Calculated properties

Q: What does DFT-HSE06 give for TlSe-type indium monotelluride (remark: doubtful)?
A: The computed maximum bandgap in the neighbourhood of the Fermi energy is 0.292 eV and the computed ε(lowest unoccupied) − ε(highest occupied) is 0.292 eV.
Experimentally, it has a band gap of 0.22 eV (polycrystal, optical absorption).